DFT results

Compound & Symmetry & Case & Functional & Result & observed \\
\hline
BN (boron nitride) & P-6m2 & - & PBE0 & calculated band-gap energy 6.45 eV & optical gap 6.04 eV (deep-UV cryogenic micro-photoluminescence of the exciton) \\
Li$_{2}$CN$_{2}$ (lithium cyanamide) & I4/mmm & +3% (001) biaxial strain, out-of-plane dimension fixed & HSE06 & calculated E$_{g}$^dir 4.836 eV & - \\